crystal & space group & system & method & volume [Å³ per atom] & experimental value \\
\hline
Ir$_{23}$Ge$_3$O$_3$ & P$\bar{1}$ & - & r2SCAN & 14.5 & - \\
KSc2AsS2 & P-3m1 & - & r²SCAN+rVV10 & 22.0 & - \\
ZnPdTi$_6$ & Pmna & - & r²SCAN+rVV10 & 15.9 & - \\
CuAc$_2$O$_4$ & I4/mmm & - & r2SCAN & 15.0 & - \\
Ti$_7$N$_8$ & Fm$\bar{3}$m & - & r2SCAN & 9.9 & - \\
Ga$_2$In$_{12}$MnMgLiAs$_{16}$ & Fmm2 & - & r²SCAN+rVV10 & 26.4 & - \\
PbCu2SiS4 & Pmn21 & - & HSE06 & 20.9 & - \\
PbO2 & P-3m1 & - & r²SCAN+rVV10 & 14.3 & PbO2 (P42/mnm): volume = 13.88 Å³/atom (diffraction) \\
IrGe & Pnma & - & r2SCAN & 15.7 & volume = 15.37 Å³/atom (diffraction) \\
Lu$_{32}$LiO$_{45}$N & P1 & spin-restricted & r2SCAN & 14.2 & - \\
Nb$_2$Ta$_{15}$Ti$_2$Bi$_5$O$_{54}$ & P1 & - & r²SCANh & 12.8 & - \\
Os$_2$TaLu & Fm$\bar{3}$m & - & r²SCAN+rVV10 & 16.7 & - \\
RuSn$_{16}$Ca$_{15}$O$_{48}$ & R3 & - & B3LYP & 13.6 & - \\
TaHf$_4$Sc$_3$N$_8$ & R$\bar{3}$m & - & r2SCAN & 11.3 & - \\
CuTaHfGe$_3$Se & P4/nmm & - & r2SCAN & 16.7 & - \\
In$_6$Bi$_4$TlSbS$_{18}$ & Pm & - & HSE06+D3 & 22.9 & - \\